First-principles data

Compound; Space group; Case; Theory; Remark; Result; experiment
NiSiS₃; C2/m; -; DFT-HSE06; -; "calculated direct band gap 2.952 eV; harmonic mean of the directional hole effective masses 1.260 m_e"; -
ordered Ga₀.₁₂₅Al₀.₈₇₅P; P3m1; -; PET-OMAD-S (machine-learned potential); -; "lowest zone-center optical phonon frequency (negative if imaginary) 42.28 cm^-1; direction-averaged lattice contribution to the thermal conductivity at 300 K 41.99 W/(m·K); in-plane (⊥ c) lattice thermal conductivity at 300 K 49.48 W/(m·K); κ_L along the c axis at 300 K 27.02 W/(m·K); isotopically pure lattice thermal conductivity κ_pure at 300 K, averaged over x, y and z 42.36 W/(m·K)"; -
L12 Fe₃Pt; -; -; DFT-HSE06; doubtful: the run may have ended in a false, metastable or unconverged electronic or spin state; "density of states within about 0.2 eV of the Fermi energy 0.731 states/eV per atom; near-E_F spin polarization -78.13 %"; -
Cs2PdH4; I4/mmm; -; HSE12s; -; calculated direct band gap 3.867 eV; -
Zr₃GeO₈; I4̄2m; -; PET-MAD-S 1.6 (machine-learned potential); -; mean atomic volume 11 Å³/atom; volume = 10.91 Å³/atom (diffraction)
MgIrPtZn; F4̄3m; -; rMS-RPBEl; -; "density of states within about 0.2 eV of the Fermi energy 0.278 states/eV per atom; mean Fermi velocity ⟨v_F⟩ 9.057 10⁵ m/s"; -
AgGa₅S₄Se₄; P4̄2m; -; r2SCAN+D3(BJ)-ATM; -; mean atomic volume 23 Å³/atom; -
ordered CsIn₀.₅Ga₀.₅H₂; Amm2; -; DFT-r2SCAN; without LO-TO splitting; ω_max(Γ) 1591 cm^-1; -
BaSr5Si2O10; Fmm2; -3.6% biaxial strain in the (001) plane, other dimensions held; HISS+SOC; -; calculated direct band gap 6.199 eV; -
ordered In₀.₅Al₀.₅N; Pmn2₁; +0.8% uniaxial strain along [010]; DFT-r2SCAN; -; mean atomic volume 13 Å³/atom; -
ordered K₀.₅Rb₁.₅Sr₂BiAs; Imm2; -; PET-OMat-S (machine-learned potential); -; "frequency of the highest optical mode at Γ in the computed cell 150.7 cm^-1; ΔH_mix relative to KRb₃Sr₄Bi₄ (I4mm) and KRb₃Sr₄As₄ (I4mm) 8.257 meV atom⁻¹"; -
HfZr₂CN₂; I4mm; -; PET-OMAD-S (machine-learned potential); -; lowest zone-center optical phonon frequency (negative if imaginary) 140.0 cm^-1; -
ZnAl2Se4; P-42m; -0.75% uniaxial strain along [110]; EV93; -; calculated direct band gap 2.660 eV; unstrained ZnAl2Se4 (I-4): band gap = 3.5 eV (single crystal, 298 K)
TiPtZn; P-3m1; -; MS2; doubtful: it includes the strain energy of another functional's geometry; E_form -0.7 eV/atom; -
YZrSn2; Pm; -; DFT-r2SCAN; -; "density of states within about 0.4 eV of the Fermi energy 0.422 states/eV per atom; frequency of the highest optical mode at Γ in the computed cell 209.8 cm^-1"; -
Ag2Zn; Fmmm; -; DFT-PBEsol; without LO-TO splitting; ω_max(Γ) 176 cm^-1; -
ordered Ga₀.₂₅Al₀.₇₅P₀.₇₅Sb₀.₂₅; Cm; -2% uniaxial strain along [010]; r2SCAN-L; -; "strain-induced change in total energy 2.924 meV atom⁻¹; uniaxial stress (+ tensile, − compressive) -2.465 GPa"; -
MgZn₅S₆; Pmm2; -; DFT-HSE06; -; calculated direct band gap 3.507 eV; -
diamond-cubic Ge; Fd-3m; at 1 GPa; DFT-r2SCAN; -; "direction-averaged lattice contribution to the thermal conductivity at 300 K 63.66 W/(m·K); isotopically pure lattice thermal conductivity κ_pure at 300 K, averaged over x, y and z 72.19 W/(m·K)"; Ge (diamond cubic, Fd-3m) at ambient pressure: thermal conductivity = 58.6 W/(m K) (298 K)
ordered InP₀.₆As₀.₄; Imm2; -; DFT-r2SCAN; -; "theoretical density 5.061 g/cm^3; average distance from each atom to its closest neighbor 2.574 angstrom; length of lattice vector a 4.234 angstrom; cell parameter along the b axis 21.16 angstrom; c 5.983 angstrom; average nearest-neighbor distance at the 4-coordinate In site 2.592 angstrom"; -
Ba₂Cu₃AgO₄; C2/m; at 4.5 GPa; DFT-PBEsol; without LO-TO splitting; ω_max(Γ) 645 cm^-1; -
ScTiIr₂; Cmmm; -; DFT-PBEsol; -; bulk modulus B_0 212 GPa; -
HfPtAl; P6₃/mmc; on the lattice of TiPtAl; SevenNet-0 (machine-learned potential); without LO-TO splitting; ω_max(Γ) 358 cm^-1; -
Cd₃S₂Se; Immm; at 1 GPa; DFT-HSE06; -; "longest Cd–neighbour distance in the first coordination sphere 2.818 angstrom; relative volume variation -1.267 %"; -
ordered Co₂Ga₀.₅Al₀.₅Sn; Pmmm; -; DFT-HSE06; "doubtful; without LO-TO splitting"; ω_max(Γ) 292 cm^-1; -
InGa3P2Bi2; P-4m2; -; PET-OMAD-S (machine-learned potential); -; E_form -0.1 eV/atom; -
KHg2AlS4; I222; at 1.5 GPa; DFT-r2SCAN; -; mean atomic volume 25 Å³/atom; -
La₂RuLi₃; R3̄m; -; DFT-r2SCAN; -; E_form 0.0 eV/atom; -
tetragonal scheelite BiVO₄; -; -; optB88-vdW; -; mean atomic volume 13 Å³/atom; BiVO4 (Pbcn): volume = 13.44 Å³/atom (diffraction)
ZrTe₂; Fd3̄m; -; DFT-PBEsol; -; mean atomic volume 30 Å³/atom; -
Pt₃Ge; I4/mcm; -; DFT-PBEsol; -; mean atomic volume 15 Å³/atom; -
ordered Ta₀.₅Nb₀.₅VC; P3m1; -; LDA+SOC; doubtful: it includes the strain energy of another functional's geometry; E_form -0.5 eV/atom; -